DFT results

* YMnBi2 (P6_3/mmc, no. 194): DFT-r2SCAN average volume per atom 28 Å^3/atom
* TbNi3B2 (P6/mmm, no. 191): DFT-r2SCAN average volume per atom 11 Å^3/atom
* TiSn2O4 (Pbam, no. 55): r²SCAN+rVV10 average volume per atom 15 Å^3/atom
* SbPS3 (P2_1/c, no. 14): r²SCAN+rVV10 average volume per atom 25 Å^3/atom
* SrCuZnGaS4 (P31): DFT-r2SCAN average volume per atom 21 Å^3/atom
* rock-salt CoO (Fm-3m): DFT-r2SCAN average volume per atom 9 Å^3/atom; vs experiment: volume = 9.71 Å³/atom (diffraction)
* Bi2PtO4 (P4/ncc, no. 130): DFT-r2SCAN average volume per atom 16 Å^3/atom
* Sr2CuScO3Se (P4/nmm, no. 129): DFT-r2SCAN average volume per atom 16 Å^3/atom
* ZrTaO4 (P2_1/c, no. 14): DFT-r2SCAN average volume per atom 12 Å^3/atom
* Hf8HgZn2C6Bi (P2_1/m, no. 11): DFT-r2SCAN average volume per atom 16 Å^3/atom
* Co2Ni3Pt6 (I4/mmm, no. 139): DFT-PBEsol average volume per atom 13 Å^3/atom
* Ti4Al2Bi (P4/nmm, no. 129): DFT-r2SCAN average volume per atom 18 Å^3/atom
* Li3Ti3Nb5Co8Si8 (Amm2, no. 38): DFT-r2SCAN average volume per atom 13 Å^3/atom
* ThRe2N6 (C2/m, no. 12), spin-restricted: r²SCAN+rVV10 average volume per atom 14 Å^3/atom
* RbMnZnAs2 (I-4m2): DFT-r2SCAN average volume per atom 25 Å^3/atom
* InGa3S4 (R3m), no spin: DFT-r2SCAN average volume per atom 24 Å^3/atom
* BaCO3 (R3m, no. 160): r²SCAN+rVV10 average volume per atom 14 Å^3/atom; vs experiment: BaCO3 (Pnma): volume = 15.23 Å³/atom (298 K, diffraction)
* MgNiGe3O8 (R-3m, no. 166): DFT-r2SCAN average volume per atom 11 Å^3/atom
* wurtzite MgSe (P6_3mc, no. 186): r²SCAN+rVV10 average volume per atom 26 Å^3/atom
* 2H-GaAs: SCAN average volume per atom 23 Å^3/atom; vs experiment: GaAs (F-43m): volume = 22.59 Å³/atom (diffraction)
* Ga2Mo3O12 (R-3, no. 148): DFT-r2SCAN average volume per atom 16 Å^3/atom
* GdUO4 (I41/amd): DFT-r2SCAN average volume per atom 13 Å^3/atom
* Be3ZnGa4As4Te4 (P222_1, no. 17): r²SCAN+rVV10 average volume per atom 23 Å^3/atom
* RhTe (P2_1/c, no. 14): r²SCAN+rVV10 average volume per atom 20 Å^3/atom; vs experiment: RhTe (P63/mmc): volume = 19.51 Å³/atom (diffraction)